Simulation summary

GW (G0W0@HSE06) gives LaScTa2O8 [C2, monoclinic] (-2% biaxial strain in the (100) plane) a calculated smallest direct gap of 6.030 eV.
DFT-r2SCAN predicts that BAl3P3As [P3m1] (remark: doubtful) has a ⟨ε_∞⟩ of 8.386 and a static refractive index n(0) averaged over directions of 2.896.
DFT (LDA) predicts that Ba4SeTe3 [Pmmm] (remark: doubtful) has a conduction-band effective mass of 0.33 m0.
DFT-r2SCAN predicts that SiO2 [C2221] has an atomic volume of 14.9 A^3/atom. When it is measured, the volume is 15.08 Å³/atom (diffraction).
DFT-r2SCAN predicts that Hf4PdZn [Cmmm, orthorhombic] has a lowest optical phonon frequency at Γ (imaginary shown as negative) of 67.08 cm⁻¹.
DFT-HSE06 gives Ti3WAl2 [P4/mmm, tetragonal] a ΔH_f of -0.33 eV/atom.
DFT-r2SCAN gives Ca6Se3S2 [C2/m] (remark: without LO-TO splitting) a maximum zone-center phonon frequency (no LO-TO splitting) of 254 cm⁻¹.
HSE03 gives MgYCu2 [P4/mmm] a near-Fermi-level density of states (DOS, window half-width ≈ 0.2 eV) of 0.528 states/eV per atom and a ⟨v_F⟩ of 5.350 10⁵ m/s.
PET-OMat-S (machine-learned potential) predicts that NbAl2 [P6/mmm] has an atomic volume of 16.4 A^3/atom.
rev-vdW-DF2 predicts that Y4BNS2 [P2/m, monoclinic] has a near-Fermi-level density of states (DOS, window half-width ≈ 0.2 eV) of 0.205 states/eV per atom.
DFT-r2SCAN predicts that Cd3HgTe4 [R3m] (remark: without LO-TO splitting) has a maximum zone-center phonon frequency (no LO-TO splitting) of 154 cm⁻¹.
SevenNet-0 (machine-learned potential) gives Ta3Co2Rh3 [Cmmm, orthorhombic] a shear sound speed (polycrystalline) of 1.584 km s⁻¹ and a Debye characteristic temperature from elastic data of 218.7 K.